Simulation summary

* Al4P2AsSb (space group Cm), (010) surface, 10.1 Å film: LAK calculated smallest direct gap 1.368 eV
* Ga2AlAs3(010) slab (space group Imm2, No. 44), 18.1 Å film: DFT-r2SCAN calculated smallest direct gap 1.644 eV
* CuNbO3(100) slab (space group C2/m, No. 12), 10.2 Å film: DFT-HSE06 calculated smallest direct gap 2.555 eV; vs measured: bulk CuNbO3 (Pc): band gap = 1.57 eV (powder, diffuse reflectance)
* wurtzite InAs (space group P63mc), (11-20) surface, 6.6 Å film: DFT-PBE calculated smallest direct gap 1.149 eV; vs measured: InAs (wurtzite, P63mc): band gap = 0.44 eV (nanostructure, 300 K, polarized photocurrent spectroscopy)
* Ga2AlPAs2(100) slab (space group I-4m2, No. 119), 4.0 Å film: DFT-PBEsol calculated smallest direct gap 1.621 eV
* HfZrO4(010) slab (space group P2_1/m, No. 11), 5.4 Å film: DFT-PBEsol calculated smallest direct gap 3.050 eV
* ScInN2 (space group R-3m, No. 166): DFT-PBE calculated smallest direct gap 2.626 eV
* Li2PtF6(001) slab (space group P4_2/mnm, No. 136), 18.3 Å film: RPBE calculated smallest direct gap 2.474 eV
* Sc4YN5(100) slab (space group C2/m, No. 12), 9.4 Å film: DFT-r2SCAN calculated smallest direct gap 0.934 eV
* wurtzite SiC: DFT (LDA) calculated smallest direct gap 3.891 eV; vs measured: SiC (3C, F-43m): smallest direct gap = 6.0 eV (298 K)
* CdPSe3 (space group R-3): r2SCAN+D3(BJ) calculated smallest direct gap 1.972 eV
* zinc-blende AlN: DFT-HSE06 calculated smallest direct gap 5.563 eV; vs measured: AlN (F-43m): smallest direct gap = 5.93 eV (film, spectroscopic ellipsometry)